Simulation summary

According to DFT (r2SCAN), Ra$_{4}$Te$_{3}$ (No. 166) has a V/N of 54.0 Å3/atom.

According to DFT (r2SCAN), Y$_{3}$HfSn$_{8}$ (No. 2) has a V/N of 25.3 Å3/atom.

At the DFT (r2SCAN) level, TmAgSe$_{2}$ (No. 113) shows a V/N of 23.7 Å3/atom.

According to DFT (r2SCAN), LiCoP (No. 62) has a V/N of 11.8 Å3/atom.

According to DFT (r2SCAN), Ni$_{2}$CuIn$_{6}$ (No. 139) has a V/N of 19.9 Å3/atom.

According to r²SCAN+rVV10, Ga$_{7}$AlAs$_{8}$ (No. 216) has a V/N of 22.5 Å3/atom.

According to DFT (r2SCAN), PtZn$_{3}$ (No. 139) has a V/N of 14.0 Å3/atom.

According to DFT (r2SCAN), Fe$_{2}$Au (No. 139) has a V/N of 14.0 Å3/atom.

According to r²SCAN+U, BaLaCuTiO$_{6}$ (No. 123) has a V/N of 12.2 Å3/atom.

According to DFT (r2SCAN), Er$_{6}$Cu$_{2}$Al (No. 71) has a V/N of 24.6 Å3/atom.

According to DFT (r2SCAN), Ba$_{2}$HfTaO$_{6}$ (No. 194) has a V/N of 14.5 Å3/atom.

According to HSE06+D3, CdAlSbTe (R3m) has a V/N of 30.4 Å3/atom.

At the DFT (r2SCAN) level, MgRh2IrSnGe (Pnma) shows a V/N of 16.4 Å3/atom.

According to DFT (r2SCAN), Ni$_{3}$PdSi$_{4}$ (No. 11) has a V/N of 12.6 Å3/atom.

According to DFT (r2SCAN), Mg$_{3}$TeO$_{6}$ (No. 33) has a V/N of 11.1 Å3/atom.

According to DFT (r2SCAN), Ac$_{2}$Th$_{2}$O$_{7}$ (No. 227) (treated as non-magnetic) has a V/N of 17.7 Å3/atom.

At the DFT (r2SCAN) level, NaScSn (No. 129) shows a V/N of 30.6 Å3/atom.

According to DFT (r2SCAN), IrSnGe (No. 12) has a V/N of 18.8 Å3/atom.

When Sn2Ta2O7 (Fd-3m) is measured, the volume is 13.04 Å³/atom (diffraction). According to r²SCAN+rVV10, Sn2Ta2O7 (P1) has a V/N of 14.3 Å3/atom.

According to r²SCAN+rVV10, Ta$_{4}$S (No. 129) has a V/N of 17.4 Å3/atom.

According to DFT (r2SCAN), CdRh$_{2}$S$_{4}$ (No. 227) has a V/N of 19.0 Å3/atom.

Experiment gives TaPd2 (Immm) a volume of 15.36 Å³/atom (diffraction). At the DFT (r2SCAN) level, TaPd2 (Cmcm) shows a V/N of 15.7 Å3/atom.

Measurements on ThO2 (Fm-3m) find a volume of 14.63 Å³/atom (diffraction). At the r²SCAN+rVV10 level, ThO$_{2}$ (No. 136) shows a V/N of 17.1 Å3/atom.

According to DFT (r2SCAN), SrCr$_{3}$O$_{4}$ (No. 223) has a V/N of 11.9 Å3/atom.